Calculated properties

monoclinic GaIn₃S₄ [No. 11] by DFT (r2SCAN) -> density 4.65 g/cm³, energy above competing phases 28 meV/atom, cohesive energy 3.43 eV/atom
tetragonal ReRhFeO₆ [No. 113] by r²SCAN+rVV10 -> energy above competing phases 16 meV/atom
MnCr2O6 [P42/mnm] by DFT (PBE) -> volume 9.5 Å³ per atom
orthorhombic MnCoMg₂O₄ [No. 65] by r²SCAN+U -> density 4.78 g/cm³, energy above competing phases 22 meV/atom
RbNa2HoBr6 [C2] by r²SCAN+rVV10 -> density 3.57 g/cm³, energy above competing phases 21 meV/atom
KLaPt2S6 [C2/m] by DFT (r2SCAN) -> volume 27.2 Å³ per atom
hexagonal antiperovskite Ba3SbN [P63/mmc] by r²SCANh -> calculated band gap 1.60 eV
trigonal Zr₃N₂Se₂I₂ [No. 164] by r²SCAN+rVV10 -> density 5.79 g/cm³, energy above competing phases 17 meV/atom, cohesive energy 5.60 eV/atom
tetragonal WTl₂Br₆ [No. 87] by r²SCAN+rVV10 -> energy of formation -0.77 eV per atom
KZnSeF [P4/nmm] by r²SCAN+rVV10 -> density 4.05 g/cm³, cohesive energy 3.17 eV/atom
rhombohedral Hf₂Pa₂ThP₅ [No. 166] by r²SCAN, at 300 K with vibrations -> volume at 300 K with vibrations by r2SCAN 20.99 Å³ per atom
trigonal Al₂Ni₂Si [No. 156] by DFT (PBEsol) -> density 5.14 g/cm³, states at Fermi level 0.21 per eV per atom
cubic Lu₄C₃ [No. 220] by DFT (r2SCAN) -> energy of formation -0.50 eV per atom
tetragonal CoFe₃ [No. 123], transition: Curie by PBE force theorem, Monte Carlo -> Curie temperature by the force theorem 1646 K
orthorhombic HgGdCsS₃ [No. 63] by r²SCAN+rVV10 -> net moment 0.00 μB per atom
cubic FeF₃ [No. 221] by r²SCAN+U -> swelling on filling with Li -6.4 %, mean voltage on filling with Li 3.32 V, mean binding energy of Li in the voids 3.32 eV per atom, energy above rivals once filled with Li 28 meV per atom, mean voltage of filling it with Li 3.32 V
hexagonal KI [No. 194] by DFT (PBE) -> volume 46.4 Å³ per atom [experiment: KI (Fm-3m): volume = 43.78 Å³/atom (diffraction)]
tetragonal Ga₃Fe₂ [No. 83] by DFT (r2SCAN) -> density 8.04 g/cm³, cohesive energy 3.53 eV/atom, states at Fermi level 0.234 per eV per atom
hexagonal WCdCl₆ [No. 187], non-spin-polarized by r²SCAN+D4 -> energy of formation -1.00 eV per atom
tetragonal HoOBr [No. 130] by r²SCAN+rVV10 -> energy of formation -3.30 eV per atom
rhombohedral CoAgS₂ [No. 166] by DFT (PBEsol) -> calculated band gap 0.20 eV
orthorhombic ZnB₂O₄ [No. 18] by DFT (PBE) -> energy of formation -2.09 eV per atom
monoclinic CuAsO₄ [No. 15] by DFT (r2SCAN) -> energy of formation -0.93 eV per atom
tetragonal HfScSi [No. 139] by DFT (PBE) -> energy of formation -0.57 eV per atom